First-principles data

rhombohedral niobium tungsten boride (Nb2WB6) (space group R-3m, no. 166) was studied in OFR2, where its density of states within about 0.4 eV of the Fermi level equals 0.390 states/eV per atom.

hexagonal Nb-Ru-Cu compound NbRuCu (space group P63/mmc, no. 194) was studied in hybrid DFT (HSE06), where its calculated band gap equals 0.0 eV.

Within MACE-MPA-0+D3(BJ) (machine-learned potential), monoclinic scandium yttrium aluminum nitride (ScYAl2N4) (space group P2/m, no. 10) is found to have a shear modulus (Hill average) of 133.4 GPa, a Young's modulus (Hill average) of 333.6 GPa, a Poisson's ratio (Hill average) of 0.250, a longitudinal speed of sound in a polycrystal of 9.106 km/s, a transverse speed of sound in a polycrystal of 5.257 km/s and an elastic Debye temperature of 793.9 K.

tetragonal diplatinum silicide was studied in AM05, where its volume equals 15 Å³ per atom. Measurements on it find a volume of 15.49 Å³/atom (diffraction).

Ga4AlP2Bi3 (space group R3m) was studied in hybrid DFT (HSE06), where its density of states within about 0.2 eV of the Fermi level equals 0.042 states/eV per atom.

Within PET-OMAD-S (machine-learned potential), Ga2AlN3 (space group I-4m2) (-1.6% uniaxial strain along [110]) is found to have a mean lattice thermal conductivity at 300 K of 104.7 W/(m K), a lattice thermal conductivity across the c axis at 300 K of 116.7 W/(m K) and a mean lattice thermal conductivity at 300 K with a single isotope of each element of 113.5 W/(m K).

cubic magnesium cadmium oxide (MgCd3O4) (space group P-43m, no. 215) (-1.5% uniaxial strain along [110]) was studied in DFT-PBEsol (remark: without LO-TO splitting), where its highest zone-center phonon frequency equals 493 cm⁻¹.

Within HISS, Mg4ZnS2Se3 (space group Imm2) (+1.5% biaxial strain in the (001) plane) is found to have a calculated band gap of 4.1 eV.

Within MACE-MPA-0 (machine-learned potential), Sn4SSe7 (space group P3m1) (remark: doubtful: it includes the strain energy of another functional's geometry) is found to have a formation energy of -0.3 eV per atom.

Within DFT-PBEsol, trigonal Ga2NP (space group P3m1, no. 156) (-1.2% biaxial strain in the (10-10) plane) (remark: doubtful) is found to have an electron-phonon coupling constant λ of 0.156 and an electrons' mean free path at 300 K of 24.72 nm.

Within PET-OMat-S (machine-learned potential), tetragonal iron tin silicide (Fe6SnSi) (space group P4/mmm, no. 123) is found to have a shear modulus (Hill average) of 60.33 GPa, a Young's modulus (Hill average) of 159.3 GPa, an elastic constant C11 of 266.7 GPa, an elastic constant C12 of 51.40 GPa, an elastic constant C13 of 135.3 GPa and an elastic constant C33 of 158.4 GPa.

rutile tin dioxide (+1.5% biaxial strain in the (100) plane) was studied in HISS (remark: without LO-TO splitting), where its highest zone-center phonon frequency equals 802 cm⁻¹. Experiment gives unstrained SnO2 (rutile, P42/mnm) a highest zone-centre phonon of 782 cm⁻¹ (single crystal, B2g).

rhombohedral BaSrPCl (space group R3m, no. 160) was studied in DFT-PBEsol, where its calculated band gap equals 1.2 eV.

orthorhombic Rb2In4IClBr4 (space group Cmmm, no. 65) was studied in DFT (r2SCAN) (remark: doubtful: the cell and its end members may not have kept one structure), where its energy of mixing from RbIn2ClBr2 and RbIn2IBr2 in the I4/mmm structure equals 7.762 meV/atom.

rhombohedral sodium dysprosium sulfide (NaDyS2) (space group R-3m, no. 166) (-2% biaxial strain in the (11-20) plane) was studied in MS1, where its largest spin moment on one atom equals 4.760 μB.

Within PBEsol+SOC, trigonal Fe-Al compound Fe2Al3 (space group P-3m1, no. 164) (on the lattice of Fe2Ga3) is found to have a density of states within about 0.2 eV of the Fermi level of 0.749 states/eV per atom, a largest spin moment on one atom of 1.845 μB and a largest orbital moment on one atom, in size of 0.074 μB.

Within PET-MAD-S 1.6 (machine-learned potential), hexagonal titanium iridium phosphide (TiIrP) (space group P-62m, no. 189) is found to have a lowest optical phonon at the zone centre (negative if imaginary) of 72.94 cm⁻¹.

Within HISS, Cd2Zn3SSe4 (space group R3m) (-4.5% biaxial strain in the (11-20) plane) is found to have a calculated smallest direct gap of 2.295 eV, an energy relative to the unstrained cell of 34.53 meV/atom and a mean in-plane stress, positive in tension of -5.018 GPa.

monoclinic La-Hf-Cd-In compound LaHf2Cd3In6 (space group C2/m, no. 12) was studied in DFT-PBEsol, where its density of states within about 0.4 eV of the Fermi level equals 0.387 states/eV per atom, its shear modulus (Hill average) equals 42.22 GPa, its Young's modulus (Hill average) equals 107.4 GPa, its Poisson's ratio (Hill average) equals 0.272, its longitudinal speed of sound in a polycrystal equals 3.775 km/s and its transverse speed of sound in a polycrystal equals 2.114 km/s.

Within mBEEF, trigonal molybdenum tin sulfide (Mo2SnS6) (space group P-3m1, no. 164) (remark: doubtful: it includes the strain energy of another functional's geometry) is found to have a formation energy of -0.4 eV per atom.

monoclinic tin vanadium sulfide (SnVS4) (space group P2/m, no. 10) was studied in rVV10, where its density of states within about 0.2 eV of the Fermi level equals 0.479 states/eV per atom, its spin polarisation near the Fermi level equals 59.54 %, its shear modulus (Hill average) equals 22.64 GPa, its Young's modulus (Hill average) equals 57.78 GPa, its largest spin moment on one atom equals 0.781 μB and its Poisson's ratio (Hill average) equals 0.276.

tetragonal Ti-Pt-Cu compound Ti4PtCu (space group P4/mmm, no. 123) (on the lattice of Ti4PtAg) was studied in hybrid DFT (HSE06), where its lowest optical phonon at the zone centre (negative if imaginary) equals 89.76 cm⁻¹.

monoclinic BaSiP2O8 (space group C2/m, no. 12) (at 3 GPa) was studied in DFT (r2SCAN), where its lattice constant a equals 7.760 Å, its lattice constant b equals 4.963 Å, its lattice constant c equals 7.548 Å, its density equals 4.079 g/cm³, its mean distance to the nearest neighbour equals 1.644 Å and its shortest distance from Ba to its first shell of neighbours equals 2.734 Å.

Within DFT-PBEsol, trigonal Y2CN2O2 (space group P-3m1, no. 164) (+4.5% shear strain between [11-20] and [1-100]) is found to have a lowest optical phonon at the zone centre (negative if imaginary) of 119.3 cm⁻¹, a mean electronic relative permittivity of 4.127 and a long-wavelength refractive index (mean over directions) of 2.031.